Simulation summary

Calculations on Ir$_4$ZrMg$_3$ (space group Im$\bar{3}$m) with mBEEF yield a density of states within about 0.4 eV of the Fermi level of 0.353 states/eV per atom. With SG4, we obtain for NbS2F2 (space group P-1) a mean electronic relative permittivity of 4.504 and a long-wavelength refractive index (mean over directions) of 2.122. In experiments on GaAlO3 (alloy, R-3c), the band gap is 6.45 eV (film, XPS energy-loss onset). Calculations on GaAlO3 (space group P21/m) with DSH yield a calculated band gap of 7.18 eV. Calculations on the Ca$_2$N$_2$I (010) surface (space group C2/c) (slab thickness = 6.1 Å) with PET-OMat-S (machine-learned potential) yield a surface energy of 0.45 J/m2.